Q: What does vdW-DF3-opt2 give for ScTeBr (Pmmn)?
A: The net magnetic moment is 0.00 μB per atom.

Q: What does r2SCAN+rVV10 give for KLuS2 (R-3m, #166)?
A: The formation energy is -2.16 eV per atom.

Q: What does r2SCAN+rVV10 give for Sr5Tl3 (I4/mcm, #140)?
A: The density is 5.67 g/cm³.

Task: estimate the HSE06 hybrid DFT result for K2Pd(CN)4 (C2/m).
Answer: calculated least direct gap 5.68 eV, density 2.03 g/cm³ and energy above competing phases 90 meV/atom

Measurements on HfC (Fm-3m) find a density of 12.3 g/cm³ (cubic, 293 K) and a cohesive energy of 7.985 eV per atom (NaCl-type).
Task: estimate the r2SCAN meta-GGA result for rock-salt HfC (Fm-3m, #225).
Answer: density 12.66 g/cm³, cohesive energy 8.07 eV/atom and states at Fermi level 0.12 per eV per atom

Q: What does an independent-particle absorption spectrum (r2SCAN, shifted to HSE06's gap) give for Hg2Sb4O5Br4 (C2, #5)?
A: The birefringence at 589 nm is 0.297, the refractive index at 589 nm is 2.26 and the calculated height of the onset of absorption above the band gap is 0.04 eV.

When GeO2 (amorphous) is measured, the formation enthalpy is -128.3 kcal/mol (298 K, glass).
Q: What does r2SCAN+rVV10 give for GeO2 (I4/mcm, #140)?
A: The formation energy is -1.52 eV per atom.

Q: What does r2SCAN+rVV10 give for Ac2AsO4(N3) (P-1, #2)?
A: The formation energy is -2.06 eV per atom.

Task: estimate the HSE06 hybrid DFT result for Cs2TlBiF6 (Fm-3m, #225).
Answer: calculated band gap 4.10 eV

Task: estimate the r2SCAN meta-GGA result for NaAgBi2S4 (P2/m, #10).
Answer: volume 23.0 Å³ per atom

Q: What does rev-vdW-DF2 give for SnGeF4 (C2, #5)?
A: The volume is 16.9 Å³ per atom.

Task: estimate the r2SCAN meta-GGA result for Hg7Sb2OF14 (P1, #1) (spin polarisation off).
Answer: volume 20.6 Å³ per atom

Q: What does DFT (PBEsol) give for ScGeSi (Cmcm, #63)?
A: The net magnetic moment is 0.00 μB per atom.

Q: What does r2SCAN+rVV10 with independent particles and HSE06's gap give for Cs2PdI4 (P4/mmm)?
A: The electronic permittivity by independent particles is 3.67, the spread of the onset of absorption between polarisations is 2.45 eV, the limiting solar efficiency of a film 500 nm thick is 5.6 % and the absorption coefficient at 589 nm is 0.00 per μm.

Q: What does r2SCAN meta-GGA give for Cs2Bi2Re2O11 (P3, #143)?
A: The calculated band gap is 2.95 eV.

Q: What does r2SCAN+rVV10 give for NaLi2AlF6 (R-3, #148)?
A: The net magnetic moment is 0.00 μB per atom.

Task: estimate the r2SCAN+D4 result for YSI (Pmmn).
Answer: calculated least direct gap 3.08 eV

Task: estimate the r2SCAN+rVV10 result for GaGeTe2 (R3m, #160).
Answer: net magnetic moment 0.00 μB per atom

Task: estimate the r2SCAN+rVV10 result for YAcBr6 (P-6).
Answer: calculated band gap 3.98 eV

Task: estimate the r2SCAN+rVV10 result for NaBiP2S6 (Pc, #7).
Answer: density 3.64 g/cm³, energy above competing phases 7 meV/atom and cohesive energy 3.51 eV/atom

Q: What does HSE06, on the structure from r2SCAN, of the electrons alone, at long wavelengths give for TiWB2O8 (I-4m2, #119)?
A: The birefringence in HSE06 is 0.004 and the refractive index in HSE06 is 2.317.

Task: estimate the G0W0 from r2SCAN result for InGeTe3 (R-3, #148) (start: r²SCAN).
Answer: least direct gap by G0W0 from r2SCAN 1.34 eV and excess of the least direct gap over the band gap by G0W0 from r2SCAN 0.09 eV

Task: estimate the anisotropic Eliashberg theory in PBEsol result for TiMo2B4 (Immm, #71).
Answer: superconducting temperature by anisotropic Eliashberg theory 1.0 K

Task: estimate the r2SCAN+rVV10 result for BaTa2S4 (Pmm2, #25).
Answer: formation energy -1.64 eV per atom

Q: What does r2SCAN meta-GGA give for K2TiS3 (Cmcm, #63)?
A: The density is 2.31 g/cm³, the energy above competing phases is -33 meV/atom and the cohesive energy is 4.14 eV/atom.

Q: What does r2SCAN meta-GGA give for HgIn2Se2 (P-6m2)?
A: The calculated least direct gap is 1.12 eV.

Task: estimate the HSE06 hybrid DFT result for Rb2KSc(BO3)2 (P-3m1, #164).
Answer: net magnetic moment 0.00 μB per atom

When CdCrO4 (Cmcm) is measured, the volume is 14.29 Å³/atom (diffraction).
Q: What does r2SCAN meta-GGA give for α-CdCrO4?
A: The volume is 14.3 Å³ per atom.

Q: What does r2SCAN meta-GGA give for LiIr (P6_3/mmc, #194)?
A: The resistivity at 300 K is 10.7 μΩ cm.

Task: estimate the rev-vdW-DF2 result for MgPt2Te6 (P-3m1, #164).
Answer: formation energy -0.39 eV per atom

Q: What does r2SCAN+rVV10 give for ZnGaON (Pmn21)?
A: The net magnetic moment is 0.00 μB per atom.

Task: estimate the r2SCAN meta-GGA result for RbBi3O4Cl2 (P4/mmm, #123).
Answer: electronic permittivity 4.60